Simulation summary

cubic Sc6Fe17Ga6Sb in No. 225 was studied in r²SCAN, where its largest atom-resolved magnetic moment equals 2.87 Bohr magnetons, its magnetisation μ0M equals 1.13 T, its abs((N_↑ − N_↓)/(N_↑ + N_↓)) at EF equals 20 % and its energy of the lowest non-ferromagnetic order relative to the ferromagnetic state equals 22 meV per magnetic atom.
Within r²SCAN, rhombohedral Be4Al2O7 in No. 160 is found to have a shear modulus G of 138 GPa and a Young's modulus E of 342 GPa.
Within r²SCAN, Ti2O3F2 in C2/c is found to have a formation energy of -3.47 eV/atom.
Within r2SCAN+rVV10, the (10-11) surface of KBa3Hf2Nb2O12 in R-3m is found to have a surface formation energy of 1.65 J m⁻².
Within r2SCAN+D4, SeOF2 in Pca21 is found to have a density ρ of 3.52 g/cm3 and an energy relative to competing phases of -41 meV/atom.
Within r²SCAN, CuNi8F24 in P1 is found to have a shear modulus G of 39 GPa and a Young's modulus E of 96 GPa.
NiInO3 in P63/mmc was studied in r²SCAN, where its V/N equals 11.1 Å3/atom.
tetragonal Zr2As3Se in No. 99 (spin-orbit: if heavy) was studied in phonons alone in r2SCAN, at 300 K, where its phonon-limited electrical resistivity at 300 K (r2SCAN, including any spin-orbit correction) equals 21.02 μΩ-cm and its r2SCAN electron mean free path at 300 K, including any spin-orbit correction equals 10.5 nm.
Within r2SCAN+rVV10, the (102) surface of SrCa3Al2Ge2O12 in P-4m2 is found to have a surface formation energy of 1.30 J m⁻².
Within r²SCAN, Na2BiSbS4 in P-1 is found to have a net magnetization of 0.00 μB/atom.
the (0001) hexagonal BaHgSn surface in No. 194 was studied in r²SCAN, where its surface formation energy equals 0.66 J m⁻².
Within HSE, monoclinic CsRb5BaSi8O20 in No. 8 is found to have a calculated band gap of 5.77 eV.
Within r2SCAN+rVV10, trigonal ThCu2P2 in No. 164 is found to have a bulk elastic modulus of 121 GPa.
ZnGa2GeN4 in Cmc21 was studied in r²SCAN, where its formation energy equals -0.46 eV/atom.
Within r²SCAN, tetragonal Ti6C2N in No. 136 is found to have an RMS Fermi velocity vF,rms of 3.31 10⁵ m/s, a ħω_p,a of 3.34 eV, a plasma frequency along the b axis of 3.34 eV and a plasma frequency for light polarized along c of 3.92 eV.
the (30-31) hexagonal KTaSe3 surface in No. 194 was studied in r2SCAN+rVV10, where its surface formation energy equals 0.27 J m⁻².
NiAs-type NiTe in P63/mmc was studied in r2SCAN+rVV10, where its formation energy equals -0.17 eV/atom. In the lab, NiTe (P63/mmc) shows a formation enthalpy of -8.52 kcal/mol (NiAs type, 298 K).
BaAu2SnS4 in I222 was studied in derived from AMSET without the carriers' screening of phonons (r2SCAN's bands fitted to HSE06's, with spin-orbit coupling), and from the phonons' Boltzmann equation (r2SCAN+rVV10), where its maximum p-type thermoelectric figure of merit at 600 K (κL scaled from 300 K) equals 0.25.
Within r²SCAN, TiGe2O6 in Pnnm is found to have a net magnetization of 0.00 μB/atom.
Within r²SCAN, orthorhombic Ni2SnAs in No. 59 is found to have a formation energy of -0.28 eV/atom.
hexagonal Ru2Os4Ir in No. 194 (gap: HSE06, wavelength: 365, period: 100, width: 30, height: 75) was studied in r2SCAN, with independent particles, where its n (film, λ = 365 nm) equals 3.29 and its Im(ñ) of the film at 365 nm equals 4.52.
calcite CaCO3 in R-3c was studied in r²SCAN, where its formation energy equals -2.43 eV/atom. In experiments on it, the formation enthalpy is -1206.9 kJ/mol (calcite, 298 K).
Within r²SCAN, orthorhombic Lu3SnSe2 in No. 71 is found to have a V/N of 24.6 Å3/atom.
CaGeO3 garnet was studied in r²SCAN, where its V/N equals 12.1 Å3/atom. Measurements on CaGeO3 (Pnma) find a volume of 10.32 Å³/atom (diffraction).
cubic ErMgHg2 in No. 225 was studied in DFT-LDA, where its V/N equals 20.8 Å3/atom.
cubic RbPaO3 in No. 221 (temperature: 300) was studied in Boltzmann equation in r2SCAN, where its isotropic average of the lattice thermal conductivity at 300 K at the r2SCAN level equals 8 W/m·K, its r2SCAN BTE phonon thermal conductivity κph in the direction of poorest heat conduction at 300 K equals 7.98 W/m·K, its highest-to-lowest directional ratio of lattice thermal conductivity κl at 300 K obtained by solving the BTE with r2SCAN force constants equals 1.00, its average frequency-normalised phonon linewidth at 300 K (Boltzmann transport, r2SCAN) equals 2.06 % and its fraction of the phonon thermal conductivity carried by interband tunneling at 300 K (r2SCAN BTE) equals 3.28 %.
Within HSE, NiAs-type VTe is found to have a calculated Eg^dir of 1.16 eV.
The (100) surface of MgSc2S4 in Fd-3m was studied in r²SCAN, where its surface formation energy equals 0.62 J m⁻².
cubic LaB6 in No. 221 was studied in r²SCAN, where its optical transmission window width above the lowest-energy plasmon equals 0.22 eV, its spectral width of the hyperbolic region equals 0.00 eV, its chroma equals 17, its L* colour parameter equals 54, its CIELAB a* equals -15 and its CIE 1976 colour parameter b* equals -8.
the (221) Cu3Au-type Ni3Pt surface was studied in r²SCAN, where its surface formation energy equals 2.12 J m⁻².
Within r2SCAN+rVV10, tetragonal Ca3Al2O6 in No. 139 is found to have a calculated band gap of 3.19 eV.
Within r²SCAN, orthorhombic Sc2NbB5 in No. 63 (spin-orbit: if heavy) is found to have a r2SCAN resistivity of a square wire of width 8 nm at 300 K, including any spin-orbit correction of 18.0 μΩ-cm.